When tetragonal Rh₅Cd (space group P4/mmm, #123) (uniaxial strain ∥ [110]: -1.2%) is calculated with PBEsol, the lowest q = 0 optical phonon frequency ν_opt (minus sign if imaginary) is 81.73 1/cm. When MnCo2InGa2 (space group I4/mmm) is calculated with PBEsol+DMFT, the highest long-lived on-site d-electron moment in the paramagnetic (PM) phase is 2.893 μB and the max. d-shell μ_inst is 3.196 μB. We ran rSCAN on CsNaLiLaI6 (space group R3) (remark: doubtful) and found that its harmonic average of the effective mass of holes over crystal directions is 1.546 m0. We ran r²SCAN on ZnB2O4 (space group Cccm) and found that its calculated smallest direct gap is 4.336 eV. When orthorhombic LiPr₂Se₃H (space group Immm, #71) is calculated with r²SCAN, the density of states within about 0.2 eV of the Fermi energy is 0.507 states/eV per atom, the spin polarization around the Fermi energy is 93.97 % and the largest local magnetic moment (spin contribution) is 2.088 μB. We ran r²SCAN on rhombohedral KDyTe₂ (space group R-3m, #166) and found that its total magnetic moment per atom is 1.23 μB/atom. We ran HSE06 on trigonal BaLu₂Se₃ (space group P-3m1, #164) and found that its density of states within about 0.2 eV of the Fermi energy is 0.361 states/eV per atom. When tetragonal Ti₃C₂N (space group I4/mmm, #139) (lattice fixed to that of Zr₃C₂N) is calculated with MS-PBEl, the density of states within about 0.2 eV of the Fermi energy is 0.340 states/eV per atom. When tetragonal Cd₄SbAsBr₂ (space group I-4, #82) is calculated with HSE06, the calculated smallest direct gap is 1.374 eV. When zinc-blende HgTe (under biaxial strain of -1.2% in the (001) plane) is calculated with WC, the average volume per atom is 34.6 Å³/atom. As measured, unstrained HgTe (F-43m) has a volume of 33.85 Å³/atom (diffraction). When YAgSeS (space group P3m1) (-0.5% biaxial strain in the (0001) plane) is calculated with r²SCAN (remark: without LO-TO splitting), the maximum zone-center phonon frequency (no LO-TO splitting) is 328 1/cm. We ran HSE06 on monoclinic Ni₄CuAgAl₆ (space group C2/m, #12) and found that its formation energy from the elements is -0.50 eV/atom. When rhombohedral RbCoF₆ (space group R-3m, #166) is calculated with r²SCAN, the total magnetic moment per atom is 0.25 μB/atom. When trigonal Y₃C₂ (space group P-3m1, #164) is calculated with PBEsol, the formation energy from the elements is -0.33 eV/atom. When rhombohedral Ba₃Lu₄O₉ (space group R32, #155) is calculated with PBEsol, the average volume per atom is 15.9 Å³/atom. Experiment gives Ba3Lu4O9 (R3) a volume of 16.24 Å³/atom (diffraction). We ran r²SCAN on tetragonal Sr₄GeS₅ (space group I4, #79) and found that its lowest q = 0 optical phonon frequency ν_opt (minus sign if imaginary) is -48.47 1/cm. We ran HSE06 on orthorhombic WCoIr (space group Imm2, #44) (remark: doubtful: it relaxed to a cell whose proportions differ from the given one's by over 8%) and found that its total magnetic moment per atom is 0.63 μB/atom. When rhombohedral MgYScHfO₆ (space group R3, #146) (under biaxial strain of -1.2% in the (0001) plane) is calculated with r²SCAN (remark: without LO-TO splitting), the maximum zone-center phonon frequency (no LO-TO splitting) is 687 1/cm. When rhombohedral ScTaC₂ (space group R-3m, #166) (lattice fixed to that of YTaC₂) is calculated with PBEsol, the ρ_ph(300 K) in the ab plane is 41.91 uOhm cm, the c-axis resistivity due to electron-phonon scattering at 300 K is 44.28 uOhm cm, the electron-phonon coupling parameter is 0.466 and the electron mean free path λ (300 K) is 6.622 nm. We ran HSE06 on B2 FeSi (under biaxial strain of +3% in the (001) plane) and found that its average volume per atom is 10.4 Å³/atom. We ran LDA on 3R-WSe2 (space group R3m) (+1% biaxial strain in the (0001) plane) and found that its total energy per atom referenced to zero strain is 2.802 meV per atom and its mean in-plane stress (negative in compression) is 2.339 GPa. When monoclinic Pb₇Se₂Te₅ (space group C2/m, #12) is calculated with CAM-B3LYP, the calculated smallest direct gap is 3.304 eV. We ran HSE06 on cubic LiZrIrSn (space group F-43m, #216) and found that its calculated smallest direct gap is 2.671 eV, its harmonic average of the effective mass of holes over crystal directions is 0.594 m0, its shear modulus (VRH average) is 85.76 GPa, its E_Hill is 217.4 GPa, its elastic constant C11 is 233.7 GPa and its elastic constant C12 is 116.8 GPa. When Cd3SnSe4 (space group I-42m) (-1% uniaxial strain along [100]) is calculated with PBEsol, the lowest q = 0 optical phonon frequency ν_opt (minus sign if imaginary) is 31.00 1/cm. We ran HSE06 on B2 NiMn and found that its average volume per atom is 13.0 Å³/atom. In the lab, it shows a volume of 13.23 Å³/atom (diffraction). When orthorhombic HfGaAl (space group Pmma, #51) is calculated with PET-MAD-S 1.6 (machine-learned potential), the average volume per atom is 17.2 Å³/atom. We ran QSGW on rhombohedral CdPbF₆ (space group R-3, #148) (lattice fixed to that of MgPbF₆) and found that its calculated smallest direct gap is 7.384 eV. When L21 ScCo₂Sn is calculated with HISS, the total magnetic moment per atom is 0.81 μB/atom. As measured, it has a saturation moment per atom of 0.255 μB (at 4.2 or 5 K). When A15 Ta₃Pt is calculated with PET-OMAD-S (machine-learned potential), the shear modulus (VRH average) is 98.50 GPa, the E_Hill is 257.9 GPa, the elastic constant C11 is 421.0 GPa, the elastic constant C12 is 127.0 GPa, the elastic constant C44 is 74.97 GPa and the ν (Hill average) is 0.309. When rhombohedral In₃Al₂P₄Sb (space group R3m, #160) is calculated with GFN1-xTB (tight binding) (remark: without LO-TO splitting), the maximum zone-center phonon frequency (no LO-TO splitting) is 379 1/cm. When monoclinic Hf₃SnO₈ (space group C2/m, #12) is calculated with DD-RSH-CAM+SOC, the calculated E_g is 5.91 eV. When rhombohedral Zr₆CSb (space group R-3, #148) is calculated with r2SCAN+rVV10, the average volume per atom is 20.9 Å³/atom.